{"compound": "CdHgSTe", "space_group": "P3m1", "system": "+1.2% uniaxial strain along [0001]", "method": "Stillinger-Weber (force field)", "volume [Å³ per atom]": 29.1}
{"compound": "ordered Sc0.5Ga0.5N", "space_group": "Cm, #8", "method": "DFT (LDA)", "volume [Å³ per atom]": 12.0}
{"compound": "NiCu2", "space_group": "Fm-3m, #225", "method": "DFT-PBEsol", "volume [Å³ per atom]": 13.1}
{"compound": "PtGeSb2Te5", "space_group": "P3m1, #156", "method": "rev-vdW-DF2", "volume [Å³ per atom]": 28.2}
{"compound": "gallium phosphide", "method": "DFT-PBE", "volume [Å³ per atom]": 21.2, "observed": "volume = 20.24 Å³/atom (diffraction)"}
{"compound": "Pb2SbI", "space_group": "P3m1, #156", "method": "RPBE", "volume [Å³ per atom]": 44.9}
{"compound": "cubic barium chloride", "method": "PBE+D3(BJ)", "volume [Å³ per atom]": 32.5, "observed": "volume = 32.95 Å³/atom (diffraction)"}
{"compound": "Pb3MgSnS5", "space_group": "I4mm, #107", "system": "under 2 GPa pressure", "method": "CHGNet 0.3.0 (machine-learned potential)", "volume [Å³ per atom]": 23.9}
{"compound": "C54 titanium disilicide", "space_group": "Fddd, #70", "system": "under 16 GPa pressure", "method": "SevenNet-l3i5 (machine-learned potential)", "volume [Å³ per atom]": 12.9, "observed": "TiSi2 (Fddd) at ambient pressure: volume = 14.14 Å³/atom (diffraction)"}
{"compound": "epsilon-GaTe", "space_group": "P-6m2", "method": "PBE+D3(BJ)", "volume [Å³ per atom]": 29.8, "observed": "GaTe (C2/m): volume = 29.94 Å³/atom (diffraction)"}
{"compound": "TaW6Mo", "space_group": "P2/m, #10", "system": "ε_biax = +2% in the (001) plane", "method": "DFT-PBEsol", "volume [Å³ per atom]": 16.2}
{"compound": "Mg2ZnO3", "space_group": "Immm", "system": "+1% biaxial strain in the (010) plane", "method": "rigid-ion Morse (force field)", "volume [Å³ per atom]": 9.5}
{"compound": "rutile hafnium oxide", "method": "DFT (LDA)", "volume [Å³ per atom]": 12.1, "observed": "HfO2 (P21/c): volume = 11.53 Å³/atom (diffraction)"}
{"compound": "B2 rhodium aluminide", "method": "DFT (LDA)", "volume [Å³ per atom]": 12.9}
{"compound": "ScInO3", "space_group": "R3c", "system": "at 12 GPa", "method": "DFT-PBEsol", "volume [Å³ per atom]": 11.5}
{"compound": "LaIn3", "space_group": "Pm-3m, #221", "method": "PET-MAD-S 1.6 (machine-learned potential)", "volume [Å³ per atom]": 26.6}
{"compound": "AgMg2GaSe4", "space_group": "Pmn21, #31", "system": "ε_biax = +3.6% in the (010) plane", "method": "DFT (LDA)", "volume [Å³ per atom]": 25.8}
{"compound": "V6FePt", "space_group": "Pm-3, #200", "method": "DFT-PBEsol", "volume [Å³ per atom]": 12.8}
{"compound": "Sr2ZrTiO6", "space_group": "P4/mmm, #123", "method": "DFT-PBEsol", "volume [Å³ per atom]": 13.0}
{"compound": "Ga3AlP3As", "space_group": "Cm, #8", "system": "ε_biax = +1.6% in the (001) plane", "method": "PET-OMAD-S+D3(BJ) (machine-learned potential)", "volume [Å³ per atom]": 20.5}
{"compound": "CuNi2O3", "space_group": "C2/m, #12", "method": "MACE-MPA-0 (machine-learned potential)", "volume [Å³ per atom]": 9.5}
{"compound": "cubic PbTiO3", "space_group": "Pm-3m", "method": "AM05", "volume [Å³ per atom]": 12.0, "observed": "PbTiO3 (P4mm): volume = 12.67 Å³/atom (158 K, diffraction)"}
{"compound": "InBN2", "space_group": "P3m1, #156", "method": "PET-OMAD-S (machine-learned potential)", "volume [Å³ per atom]": 10.5}
{"compound": "Ni5Zn2Al3", "space_group": "P4/mmm, #123", "system": "ε_biax = -1% in the (100) plane", "method": "PET-OMAD-S (machine-learned potential)", "volume [Å³ per atom]": 11.6}